* In2AsAlN4 in I-42m, tetragonal: PET-MAD-S 1.6 (machine-learned potential) mean atomic volume 14.0 Å^3/atom
* Si2N2O in Cmc21, orthorhombic: PBE+D3(BJ) mean atomic volume 11.7 Å^3/atom; vs measured: volume = 11.82 Å³/atom (diffraction)
* AlGaInP3 in Imm2, orthorhombic: HSE06@PBE calculated minimum direct energy gap 2.315 eV
* In3GaP4 in P-4m2, +1.6% biaxial strain in the (001) plane, other dimensions held: PBE+D3 calculated minimum direct energy gap 0.537 eV; vs measured: In0.75Ga0.25P (P63mc): band gap = 1.6 eV (nanostructure, 10 K, photoluminescence assigned to band-to-band emission)
* 1T-PtS2, with the lattice vectors of PtSe2: DFT (LDA) lowest zone-center optical phonon frequency (negative if imaginary) 258.6 cm-1
* Os2LiK2O6 in R-3, rhombohedral: SevenNet-l3i5 (machine-learned potential) polycrystalline shear modulus in the Voigt-Reuss-Hill approximation 24.12 GPa, E_VRH 64.60 GPa, elastic tensor component C11 112.5 GPa, elastic tensor component C12 59.13 GPa, elastic tensor component C13 36.31 GPa, elastic tensor component C33 116.6 GPa
* InBi2ScO6 in R-3, rhombohedral: DFT-PBEsol (remark: doubtful) orientationally averaged effective hole mass (harmonic average) 3.002 mₑ
* Ni3Pd3CoMn in P-4m2, tetragonal: DFT (r2SCAN) average DOS within approximately ±0.2 eV of the Fermi level 0.678 states/eV per atom, spin polarisation near the Fermi level -63.39 %, max. atomic spin moment ms 3.989 μB
* AsTaF8 in Cmmm, orthorhombic, at 1.5 gigapascals: PBE0@PBE calculated minimum direct energy gap 5.160 eV
* 2H-MnBaO3 in P63/mmc, hexagonal, collinear AFM, moments changing sign from one (0001) plane to the next: DFT-PBEsol mean atomic volume 13.3 Å^3/atom; vs measured: MnBaO3 (P63/mmc): volume = 13.54 Å³/atom (diffraction)
* Al8Cu3Rh in C2, monoclinic: MACE-MPA-0 (machine-learned potential) polycrystalline shear modulus in the Voigt-Reuss-Hill approximation 41.82 GPa, E_VRH 112.2 GPa, νH 0.341, isotropic aggregate VP 6.085 km/s, polycrystalline shear wave velocity 2.991 km/s, Debye temperature (elastic) 404.7 K
* ordered Hf0.5Zr0.5O2 in Cmmm, orthorhombic, -1% biaxial strain parallel to (001): DFT-PBEsol (remark: without LO-TO splitting) maximum zone-center phonon frequency (no LO-TO splitting) 802 cm-1
* MnCo2Fe3 in P-3m1, trigonal, -1% biaxial strain parallel to (10-10): DFT-PBEsol c 4.798 Å, mass per unit volume 8.690 g/cm^3, mean nearest-neighbour distance 2.396 Å, shortest Co–X distance (X in the first shell) 2.394 Å, first-shell Co bond distance (max.) 2.438 Å, strain perpendicular to the (10-10) plane 0.797 %
* AgTa in P4/nmm, tetragonal, sheared by +3% between the [110] and [001] axes: optB88-vdW average DOS within approximately ±0.2 eV of the Fermi level 0.793 states/eV per atom, average electron speed at the Fermi level 4.204 10⁵ m/s, elastic strain energy 4.155 meV/atom, tangential stress 2.399 GPa
* Pb3LaTa3O12 in R3m, +2% uniaxial strain along [0001]: DFT-PBEsol average lateral strain -0.494 %
* Ga6CuIr in P-6m2, hexagonal, at 4 gigapascals: DFT-PBEsol average DOS within approximately ±0.2 eV of the Fermi level 0.385 states/eV per atom
* rutile GeO2 in P42/mnm: CHGNet 0.3.0 (machine-learned potential) mean atomic volume 9.7 Å^3/atom; vs measured: volume = 9.21 Å³/atom (diffraction)
* HfW2TaSi4 in Pm: PET-OMat-S (machine-learned potential) lowest zone-center optical phonon frequency (negative if imaginary) 78.67 cm-1
* BiSbAs2O10 in P-1, triclinic, under biaxial strain of +2% in the (100) plane, other dimensions fixed: WC (remark: doubtful) orientationally averaged effective hole mass (harmonic average) 2.932 mₑ
* C54 TiSi2 in Fddd: LAK average DOS within approximately ±0.2 eV of the Fermi level 0.331 states/eV per atom
* Au2S in Pn-3m, cubic, at 1.5 gigapascals: DFT-PBEsol lowest zone-center optical phonon frequency (negative if imaginary) 11.49 cm-1
* Ga3NP2 in P3m1, trigonal: PET-MAD-S 1.6 (machine-learned potential) polycrystalline shear modulus in the Voigt-Reuss-Hill approximation 58.15 GPa, E_VRH 146.3 GPa, elastic tensor component C11 177.9 GPa, elastic tensor component C12 63.97 GPa, elastic tensor component C13 49.73 GPa, elastic tensor component C33 226.6 GPa
* Cu3MgO4 in P3m1, trigonal: RPBE (remark: doubtful: it includes the strain energy of another functional's geometry) formation energy -0.81 eV/atom
* SnTiAs2Te2 in Imm2, orthorhombic: optB88-vdW mean atomic volume 25.6 Å^3/atom
* VN in P63/mmc, -0.5% biaxial strain in the (0001) plane: DFT-PBEsol lowest zone-center optical phonon frequency (negative if imaginary) 263.1 cm-1
* high quartz (SiO2), uniaxial strain ε = -0.5% along [11-20]: PET-OMAD-S (machine-learned potential) elastic strain energy 0.132 meV/atom, uniaxial stress (tension positive) -0.603 GPa
* Hf2CoAgF11 in C2/m, monoclinic: PBE+U max. atomic spin moment ms 2.820 μB
* Sc2Y2BN5 in R3m, rhombohedral: PET-OMat-S (machine-learned potential) (remark: without LO-TO splitting) maximum zone-center phonon frequency (no LO-TO splitting) 651 cm-1
* NbS2 in R3m, rhombohedral, at 8 gigapascals: rVV10 calculated VBM–CBM gap 0.00 eV; vs measured: NbS2 (2H, P63/mmc) at ambient pressure: band gap = 0 eV (a metal, no gap)
* Nb3HfN4 in Imm2, orthorhombic, +3% biaxial strain parallel to (100): DFT-PBE average DOS within approximately ±0.2 eV of the Fermi level 0.362 states/eV per atom, elastic strain energy 36.31 meV/atom, mean in-plane normal stress in the tension-positive convention 16.85 GPa
* Sn2Cu3Pd3 in R3m, rhombohedral: PET-OMat-S (machine-learned potential) formation energy -0.25 eV/atom
* wurtzite GaP: DFT-PBE Debye temperature (elastic) 424.0 K; vs measured: GaP (zincblende, F-43m): Debye temperature = 445 K